- Ti2NbHfSi4 in Pmm2, No. 25, at 12 GPa: PBE longest Ti bond length in the first coordination shell 2.880 Å, change in cell volume -7.804 %
- Si, sheet: LDA work function φ 4.89 eV
- 3C-elemental silver: GFN1-xTB (tight binding) Hill-averaged shear modulus GH 23.56 GPa, Hill Young's modulus EH 66.05 GPa, elastic constant C11 132.0 GPa, elastic constant C12 102.4 GPa, elastic constant C44 32.13 GPa, Voigt-Reuss-Hill Poisson ratio ν_VRH 0.402 [experiment: shear modulus 30.3 GPa (fcc), Young's modulus 82.7 GPa (fcc), C11 124 GPa (single crystal, 300 K), C12 93.4 GPa (single crystal, 293 K), C44 46 GPa (fcc, single crystal), Poisson's ratio 0.37 (fcc, 298 K)]
- Bi2Sc2Te3 in R-3m, No. 166: PBE+D3(BJ) unit-cell parameter a 3.877 Å, cell length c 47.31 Å, density 7.205 g/cc, nearest-neighbor distance averaged over all atoms 2.974 Å
- β-GaS in P63/mmc, on the lattice of GaSe: PBEsol calculated lowest direct bandgap 0.910 eV [experiment: unstrained GaS (P63/mmc): smallest direct gap 2.79 eV (powder, diffuse reflectance)]
- rutile hafnia: PBE relative permittivity εr (electronic contribution, averaged over directions) 4.527, orientationally averaged refractive index in the long-wavelength limit 2.128, refractive index difference ne − no 0.123 [experiment: HfO2 (phase not stated): electronic permittivity 4 (refractive index squared), refractive index 2.122 (at 589 nm)]
- TiWO4 in I-4m2, No. 119, at 5 GPa: rSCAN calculated energy band gap 0.00 eV
- Ba2ZrSnO6 in P4/mmm: HSE06 calculated energy band gap 3.59 eV [experiment: BaZr0.5Sn0.5O3 (alloy, Pm-3m): band gap 4.2 eV (UV-vis diffuse reflectance at room temperature)]